Compound & Symmetry & Case & Method & Remark & Result & expt. \\
\hline
LiTiIr2 & I4/mmm, tetragonal & element: Ir & DFT (r2SCAN) & - & mean Ir 4f7/2 core-level shift due to screening 0.23 eV & - \\
SrCa2P2 & P-3m1, trigonal & - & DFT (r2SCAN) & - & magnetic moment 0.0 μ_B/atom & - \\
CuGa4As3S2 & I-4m2, tetragonal & - & hybrid DFT (HSE06) & - & ΔE_f -0.5 eV per atom & - \\
RhSi & Pnma & - & DFT (PBEsol) & - & ρ(300 K) 57 μΩ·cm & RhSi (orthorhombic B31 (MnP type), Pnma): resistivity 109.2 μΩ cm (film, 300 K, van der Pauw transport) \\
V3OBr6 & C2/m, monoclinic & - & r2SCAN+rVV10 & or more & m*_e along the heaviest axis 50 m0; maximum eigenvalue of the hole effective-mass tensor 50 m0 & - \\
NaPb6S7 & R-3, rhombohedral & - & DFT (r2SCAN) & - & density 6.89 g/cm³; energy of cohesion 3.47 eV per atom; density of states at the Fermi level 0.378 per eV per atom & - \\
ZnInPS & R3m, rhombohedral & - & hybrid DFT (HSE06) & - & magnetic moment 0.0 μ_B/atom & - \\
CsNaAc2O4 & P63/mmc & - & GW (G0W0 from r2SCAN) & - & computed VBM–CBM gap 5.1 eV & - \\
rutile TiO2 & - & gap: HSE06, wavelength: 589, thickness: 500 & an independent-particle absorption spectrum (r2SCAN+rVV10, shifted to HSE06's gap) & - & computed optical absorption edge minus bandgap 0.51 eV; spread of the absorption onset energy E_onset between polarisations 0.05 eV; absorption coefficient at 589 nm 0.00 per μm; maximum theoretical power conversion efficiency (PCE) of a solar absorber layer 500 nm thick 0.3 %; index of refraction at 589 nm 2.57; birefringence Δn at 589 nm 0.193 & refractive index 2.903 (rutile, at 589 nm, higher of two principal indices), size of the birefringence 0.287 (rutile, at 589 nm) \\
AgSCN & P6_3mc, hexagonal & - & DFT (r2SCAN) & - & ΔE_f 0.2 eV per atom & AgSCN (C2/c): formation enthalpy 0.228 eV/atom \\
WSeBr4 & P2_1, monoclinic & - & r2SCAN+rVV10 & - & density 5.37 g/cm³; formation energy ΔE_cp relative to the most competing phases 12 meV per atom; energy of cohesion 3.35 eV per atom & - \\
Li2ZnGa & R-3m & - & r2SCAN+rVV10 & - & photon-energy span of the optically clear window above the lowest-lying plasmon mode 0.00 eV; hyperbolic bandwidth 0.00 eV; C* 49; L* 68; CIELAB a* 49; CIE 1976 colour parameter b* 7 & - \\
Rb2SrBeI6 & Pnma & - & DFT (r2SCAN) & - & cell volume per atom 48 Å³/atom & - \\
Pt3Sb2 & Ibam, orthorhombic & - & DFT (r2SCAN) & - & cell volume per atom 19 Å³/atom & - \\
ScZr3S6 & C2/m, monoclinic & - & DFT (r2SCAN) & - & ΔE_f -1.9 eV per atom & - \\
AcGaO3 & Cm, monoclinic & - & r2SCAN+rVV10 & - & ΔE_f -2.8 eV per atom & - \\
AgI & F-43m & - & DFT (r2SCAN) & - & electron effective mass for density of states calculations 0.21 m0; effective electron mass m_n* in the direction of lowest mass 0.22 m0; m*_e along the heaviest axis 0.22 m0; vertical energy gap from the conduction band edge to the next band up 4.54 eV; hole density-of-states effective mass 2.22 m0; minimum eigenvalue of the hole effective-mass tensor 0.86 m0 & AgI (phase not stated): electron mass 0.53 m_e (weighted average over directions) \\
Sr4N2HCl & R-3m & - & r2SCAN+rVV10 & - & density 4.09 g/cm³; formation energy ΔE_cp relative to the most competing phases 2 meV per atom; energy of cohesion 3.91 eV per atom & - \\
PtCu7 & Fm-3m & - & r2SCAN+rVV10 & - & cell volume per atom 12 Å³/atom & - \\
NaYMo2O8 & I-4, tetragonal & - & DFT (r2SCAN) & - & electron effective mass 2.32 m0 & - \\
MgAg2 & Cmcm, orthorhombic & - & DFT (PBEsol) & - & resistivity anisotropy ρ_max/ρ_min 1.19; ρ_el-ph (T = 300 K, lowest-resistivity direction) 3.58 μΩ·cm; line resistivity at 8 nm linewidth and 300 K (square cross-section) 15.5 μΩ·cm & - \\
SnTaS2 & P6_3/mmc, hexagonal & - & r2SCAN+rVV10 & - & ΔE_f -1.0 eV per atom & - \\
TlCl & Cmcm, orthorhombic & - & a calculation of masses (PBEsol's bands fitted to HSE06's, with spin-orbit coupling) & - & assured DOS mass m_d* for electrons from HSE06 0.56 m0 & - \\
DyPd3Be2 & P6/mmm, hexagonal & - & DFT (r2SCAN) & - & cell volume per atom 15 Å³/atom & - \\
Y2SiCl2 & R-3m, rhombohedral & temperature: 600, doping: 20 & scattering in proportion to the density of states in r2SCAN with spin-orbit coupling & - & S (n-type, 10²⁰ cm⁻³, 600 K, τ ∝ 1/DOS) -219 μV K⁻¹; Seebeck coefficient at 600 K and a hole concentration of 10²⁰ cm⁻³ (scattering rate proportional to the DOS) 224 μV K⁻¹ & - \\
BaGa2SnSe6 & P1, triclinic & - & DFT (r2SCAN) & - & cell volume per atom 29 Å³/atom & - \\
Cs3Ag3As2 & R-3m, rhombohedral & - & r2SCAN+rVV10 with independent particles and r2SCAN+rVV10's gap, where absorption reaches 1 per μm & by direct transitions alone, 0.18 eV above the indirect gap & photon energy at α = 1 × 10⁴ cm⁻¹ 1.81 eV & - \\
K3Au3Sb2 & R-3m, rhombohedral & - & DFT (r2SCAN) & - & density 6.46 g/cm³; formation energy ΔE_cp relative to the most competing phases -29 meV per atom; energy of cohesion 2.79 eV per atom & - \\
Ca2MnZnSb2F2 & P-4m2, tetragonal & transition: Néel & r2SCAN linear response, Monte Carlo & - & linear-response Néel temperature T_N 283 K & - \\
rock-salt ScN & Fm-3m & - & PBEsol, Reuss's bound at 300 K & - & Reuss-averaged bulk modulus at room temperature (PBEsol) 204.8 GPa & bulk modulus 221 GPa (powder, synchrotron XRD in a diamond anvil cell to 53.9 GPa) \\
BaGa6 & Cmmm, orthorhombic & - & DFT (r2SCAN) & - & flat-surface solar absorptance 24 %; plasmonic quality factor −ε_1/ε_2 at 633 nm 0.81; R(633 nm) 76 %; visible light transmittance of a film 10 nm thick 16 %; absolute reflectance anisotropy between polarizations at 633 nm 18 points & - \\
Ca3LaGa8 & P6/mmm & - & DFT (r2SCAN) & - & phonon-limited resistivity at room temperature along the most conductive direction (r2SCAN) 46.15 μΩ·cm; resistivity anisotropy ρ_max/ρ_min (r2SCAN) 1.02; phonon-limited resistivity at 77 K from the Ziman formula (r2SCAN) 8.87 μΩ·cm; phonon-limited temperature coefficient of resistivity α (r2SCAN, 300 K) 0.351 % per K; r2SCAN Drude scattering time τ at room temperature 10.9 fs; unscreened plasma frequency ω_p from the r²SCAN functional 3.11 eV & - \\